Simulation summary

Crystal; Space group; Case; Theory; Result; expt.
HfSnSi2O8; P3; -; SevenNet-0 (machine-learned potential); E_f -2.55 eV/atom; -
GaIn₃S₄; -; nanosheet, in-plane strain: -0.5%, biaxial; GGA-PBEsol; conduction-band effective mass 0.24 m_0; -
NbZr2O6; Immm; -2.4% biaxial strain in the (001) plane; GGA-PBE; "D(E) averaged from about 0.2 eV below to about 0.2 eV above E_F 0.591 states/eV per atom; elastic strain energy 15.93 meV atom⁻¹; direction-averaged in-plane stress σ_ip (positive for tension) -10.06 GPa"; -
wurtzite InSb; -; wurtzite input cell; r2SCAN+SOC; cell volume per atom 35.2 Å³/atom; InSb (F-43m): volume 34.12 Å³/atom (diffraction)
Zr10Pb7; P-31m; -; PET-OMat-S (machine-learned potential); bulk modulus B 95 GPa; -
TiHfSrBaO₆; F4̄3m; under 5 GPa pressure; optB88-vdW; cell volume per atom 13.1 Å³/atom; -
LaH₂; Fm3̄m; same cell size and shape as LuH₂; PET-OMat-S (machine-learned potential); softest optical mode frequency at q = 0 (negative if unstable) 1194 1/cm; -
TaVO5; Cmmm; -; r2SCAN+rVV10; cell volume per atom 17.0 Å³/atom; TaVO5 (Pnma): volume 16.19 Å³/atom (diffraction)
V₂Zr₃S₂Se₈; P3m1; -; PBE+D3(BJ); "density 5.519 g/cm3; mean NN distance 2.574 Å; lattice parameter a 3.576 Å; cell parameter along the c axis 29.11 Å; ⟨d_NN⟩ (Zr site, 6-fold coordination) 2.637 Å"; -
Sn₄Se₅Te₃; P3m1; -; PBE+D3(BJ); D(E) averaged from about 0.4 eV below to about 0.4 eV above E_F 0.459 states/eV per atom; -
Ni₂₀Co₃P₆; Fm3̄m; -; GGA-PBE; maximum atom-resolved spin moment 2.060 Bohr magnetons; -
CSi₃; P4̄m2; -; GGA-PBEsol; cell volume per atom 14.6 Å³/atom; -